Simulation summary

When ZnSe (space group P63mc, No. 186) (using the ZnS cell parameters) is calculated with r²SCAN (remark: without LO-TO splitting), the highest optical phonon frequency at Γ is 294 cm^-1. When unstrained ZnSe (zinc blende, F-43m) is measured, the highest zone-centre phonon is 205 cm⁻¹ (powder, 300 K, Raman scattering).
When AlNi (space group Pmmn, No. 59) is calculated with PET-OMAD-S (machine-learned potential) (remark: without LO-TO splitting), the highest optical phonon frequency at Γ is 382 cm^-1.